Cu2SnTe3 (space group Cm), S substituting for Te (next to 3 Cu and 1 Sn), 1 in 15 by HSE -> substitution energy -0.2 eV
trigonal palladium trifluoride (space group P321, #150) by r²SCAN -> atomic volume 15 Å³ per atom; vs experimental value: volume = 13.03 Å³/atom (diffraction)
cubic HfTiMoCo (space group F-43m, #216), neutral Mo-on-Hf antisite, periodic cell with 32 atoms by HSE (remark: doubtful) -> N(E) within ~0.4 eV of EF 0.374 states/eV per atom
orthorhombic Rh2ZnB (space group Cmcm, #63) by PET-OMat-S (machine-learned potential) -> E_form -0.4 eV per atom
cubic Co3AuN (space group Pm-3m, #221) by r²SCAN -> N(E) within ~0.4 eV of EF 0.589 states/eV per atom, spin polarisation in the vicinity of the Fermi level -71.46 %, maximum local spin moment 1.673 μ_B
Bi2Te3-type In2Te3 (space group R-3m), Hg substituting for In, 1 in 14 by TM (remark: doubtful: it includes the strain energy of another functional's geometry) -> substitution energy 0.9 eV
InGa6P5As2 (space group R3m), neutral Ga vacancy (site 3 of 6), 42-atom cell, from the pure elements by GGA-PBEsol (remark: doubtful) -> defect formation energy 1.7 eV
rhombohedral YPd4Al3 (space group R-3m, #166), neutral Al vacancy (7-fold site), periodic cell with 32 atoms by HISS -> N(E) within ~0.4 eV of EF 0.341 states/eV per atom